Simulation summary

Q: What does r2SCAN+rVV10 give for Ba₂CaAg₂S₄ (space group C2/m, #12) (remark: without LO-TO splitting)?
A: The top optical phonon is 275 cm⁻¹.

Task: estimate the r2SCAN+rVV10 result for Ta2Sb2S7 (space group Imm2) (remark: without LO-TO splitting).
Answer: top optical phonon 402 cm⁻¹

Q: What does r2SCAN+rVV10 give for CsBr₂F (space group P4/mmm, #123) (remark: has imaginary modes; without LO-TO splitting)?
A: The top optical phonon is 278 cm⁻¹.

Task: estimate the r²SCAN result for NaLi₃Si₆ (space group Pnma, #62) (remark: without LO-TO splitting).
Answer: top optical phonon 457 cm⁻¹

Task: estimate the r²SCAN result for orthorhombic SrCuO₂ (remark: without LO-TO splitting).
Answer: top optical phonon 569 cm⁻¹
Measurements on it find a highest zone-centre phonon of 580 cm⁻¹ (single crystal, polarized far-infrared reflectivity fit).

Task: estimate the r2SCAN+rVV10 result for HgCd3Se4 (space group Pmn21) (remark: without LO-TO splitting).
Answer: top optical phonon 195 cm⁻¹

Q: What does r2SCAN+U give for Na₃Ca₂WO₆ (space group C2/m, #12) (remark: without LO-TO splitting)?
A: The top optical phonon is 683 cm⁻¹.

Q: What does r²SCAN give for NiRuSe₄ (space group P2₁/c, #14) (remark: without LO-TO splitting)?
A: The top optical phonon is 259 cm⁻¹.